First-principles data

r2SCAN gives Ba₂Br₂MgS₂ (space group I4/mmm, no. 139) ((100)-plane biaxial strain: +1%) a cell volume per atom of 29.9 Å3/atom.

WC predicts that IK₃O (space group P4/mmm, no. 123) has a cell volume per atom of 29.4 Å3/atom. When IK3O (Pm-3m) is measured, the volume is 29.49 Å³/atom (diffraction).

PBEsol gives cubic Ca₂Ge a wavenumber of the lowest-lying optical phonon at the Brillouin zone centre (negative if imaginary) of 159.5 cm-1, a mean κ_lat (T = 300 K) of 5.369 W/(m K) and an orientation-averaged phonon thermal conductivity at 300 K for isotopically pure material of 5.535 W/(m K).

vdW-DF-cx predicts that Co₃HfIn₃Zn₃Zr₂ (space group Imm2, no. 44) ((001)-plane biaxial strain: +1.5%) has a cell volume per atom of 16.0 Å3/atom.

PBEsol predicts that AlB₃N₄ (space group P-4m2, no. 115) (at a pressure of 6 GPa) (remark: without LO-TO splitting) has a top zone-centre optical mode of 1179 cm-1.

LDA predicts that LiS8 (space group P-1) (at 4.5 GPa) has a cell volume per atom of 17.1 Å3/atom.

HSE06 predicts that VCo₃Al₂ intermetallic (space group P4/mmm, no. 123) (uniaxial [001] strain of -2.4%) (remark: doubtful) has a uniaxial stress σ (positive in tension) of -1.771 GPa.

PET-OMat-S (machine-learned potential) gives alpha-O₄Sr₂V ((001)-plane biaxial strain: +1%) a wavenumber of the lowest-lying optical phonon at the Brillouin zone centre (negative if imaginary) of 115.7 cm-1.

r2SCAN gives silver aluminum sulfide (AgAlS₂) (space group P4₂/m, no. 84) a cell volume per atom of 27.7 Å3/atom. In the lab, AgAlS2 (P3m1) shows a volume of 18.14 Å³/atom (diffraction).

optPBE-vdW predicts that FeRh₃Al₂ intermetallic (space group P4/mmm, no. 123) (uniaxial [100] strain of -1.5%) has a cell volume per atom of 13.5 Å3/atom.

HSEsol+SOC gives indium sulfide (In₂S) (space group P-3m1, no. 164) a cell volume per atom of 24.3 Å3/atom.

PBEsol+SOC predicts that Zr₃AgZn₂ intermetallic (space group P4mm, no. 99) has a density of states within about 0.2 eV of the Fermi energy of 0.695 states/eV per atom.

PET-OMat-S (machine-learned potential) predicts that Al₃Ca₃CoCu₂Sr₃ (space group Cm, no. 8) has a cell volume per atom of 31.0 Å3/atom.

vdW-DF3-opt2 gives VRhZn intermetallic (space group P4/nmm, no. 129) (remark: doubtful: the average over energy may be far from the value at the Fermi level itself, and can even change the other way) a density of states within about 0.2 eV of the Fermi energy of 0.672 states/eV per atom.

PBEsol+DMFT gives La6MoS12 (space group R-3) a largest local d moment surviving at long times in the paramagnet of 0.122 μ_B and a largest instantaneous d-shell magnetic moment of 1.735 μ_B.

PET-OMAD-S (machine-learned potential) gives Ir₅In intermetallic (space group P-62m, no. 189) a bulk modulus B_0 of 276 GPa.

PET-OMAD-S (machine-learned potential) predicts that SrMg5 (space group F-43m) has a cell volume per atom of 26.6 Å3/atom.

PET-OMAD-S (machine-learned potential) gives scandium gallium nitride (Sc₃GaN₄) (space group Cmmm, no. 65) ((010)-plane biaxial strain: -1.5%) a strain energy of 6.298 meV atom⁻¹ and an average in-plane stress (tensile positive) of -6.533 GPa.

r2SCAN+D3(BJ) gives Sb4SeTe5 (space group C2/m) an a-axis length of 20.67 angstrom, a unit-cell edge length b of 4.235 angstrom, a lattice parameter c of 7.332 angstrom, a mass density of 6.274 g/cm³, a mean nearest-neighbor separation of 2.997 angstrom and a β (conventional cell) of 96.79 °.

r2SCAN+D4+SOC predicts that Ca2CuAuGa (space group Cm) has a theoretical band gap E_g of 0.00 eV.

r2SCAN predicts that TaNi₂ intermetallic (space group Cmmm, no. 65) has a density of states within about 0.2 eV of the Fermi energy of 1.114 states/eV per atom.

PBEsol on HSE06 bands + spin-orbit coupling predicts that barium lead selenide (BaPbSe₂) (space group R-3m, no. 166) has an electron mobility averaged over all directions at 300 K of 97.67 cm² V⁻¹ s⁻¹, a basal-plane electron mobility at 300 K of 118.6 cm² V⁻¹ s⁻¹ and an electron mobility (∥ c, 300 K) of 55.77 cm² V⁻¹ s⁻¹.

PBEsol+DMFT gives O₆PbRuTe (space group P312, no. 149) (at a pressure of 10 GPa) a theoretical band gap E_g of 0.37 eV.

PET-OMAD-S (machine-learned potential) gives AgAl₂AsSe₂ (space group I-4m2, no. 119) a formation enthalpy of -0.50 eV per atom.